Calculated properties

PBEsol gives ZnS [P4₂/mnm] an average volume per atom of 20 Å^3/atom. In the lab, ZnS (4-layer polytype, P63mc) shows a volume of 19.81 Å³/atom (diffraction).
PBEsol predicts that ZrCo₂BSi [I4mm] has a formation energy of -0.8 eV per atom.
PBEsol gives Ta₂W₃Ni [R3̄m] a DOS within ~0.2 eV of E_F of 1.232 states/eV per atom, an isotropic shear modulus μ (Hill approximation) of 82.86 GPa, a polycrystalline Young's modulus (Hill) of 224.9 GPa, a C11 of 413.0 GPa, a C12 of 223.8 GPa and a C13 of 167.0 GPa.
r²SCAN predicts that HgCu2SiS2Se2 [Fmm2] (remark: without LO-TO splitting) has a highest Γ-point phonon frequency of 466 cm^-1.